First-principles data

As measured, Y2Ti2O7 (Fd-3m) has a bulk modulus of 204 GPa (high-pressure X-ray diffraction). pyrochlore Y2Ti2O7 (space group Fd-3m) was studied in DFT (r2SCAN), where its bulk modulus equals 203 GPa.

When Fe4O5 (Cmcm) is measured, the bulk modulus is 190 GPa (single-crystal and powder X-ray diffraction in neon). Within HSEsol, orthorhombic Fe4O5 (space group Cmcm, no. 63) is found to have a bulk modulus of 211 GPa.